Simulation summary

- t-zirconium oxide(100), 5.4 Å thin film: RPBE calculated VBM–CBM gap 2.57 eV [experiment: bulk ZrO2 (tetragonal, P42/nmc): band gap 5.8 eV]
- orthorhombic Pb$_{4}$Te$_{3}$Se [Pmmm]: r²SCAN average volume per atom 33.6 Å3/atom
- rhombohedral GaAlO$_{3}$ [R32]: PBEsol theoretical density 5.254 g/cc, mean NN distance 1.897 angstrom, a 4.894 angstrom, cell length c 13.23 angstrom, average distance between Ga and its 6 nearest neighbours 1.999 angstrom
- chalcopyrite CuInSe2 [I-42d], (110) surface, 8.3 Å film: PBEsol VBM depth below vacuum 5.06 eV [experiment: CuInSe2 (I-42d): ionisation energy 5.65 eV (single crystal, (011) face, photoelectron spectroscopy)]
- Ni$_{4}$GeSi, film, in (010) orientation,, thickness ≈ 10 Å, indices referred to the ordered cell: PBEsol E$_{vac}$ − E$_{F}$ 4.67 eV
- Ga2NAs [P3m1], (11-20) surface, 7.1 Å film: PBEsol+D3(BJ) EA 4.30 eV
- trigonal Ge$_{3}$Si$_{2}$C$_{3}$(11-20) [P3m1], 8.2 Å thin film: PBEsol (remark: doubtful: it includes the strain energy of another functional's geometry) surface energy γ 0.95 J/m^2
- rhombohedral Si$_{2}$CGe(11-20) [R3m], 5.3 Å thin film: PET-OMat-S (machine-learned potential) surface energy γ 1.20 J/m^2
- trigonal Mg$_{2}$ZnO$_{3}$ [P-3m1], neutral vacant magnesium site (site 1 of 2), 48-atom simulation cell, with respect to the elemental phases: PBE+D3 (remark: doubtful: it includes the strain energy of another functional's geometry) E$_{form}$ 8.14 eV
- B1 magnesia, neutral interstitial fluorine atom, supercell size: 54 atoms, chemical potential limit: Mg-rich: PBEsol E$_{form}$ 2.42 eV
- cubic VMn(110) [Pm-3m], 6.0 Å thin film: PBE (remark: doubtful) E$_{vac}$ − E$_{F}$ 4.54 eV
- monoclinic InGaSb$_{2}$ [Cm], lead-on-gallium substitution (6-fold site), 1 out of 8: PBEsol ΔE$_{sub}$ 0.14 eV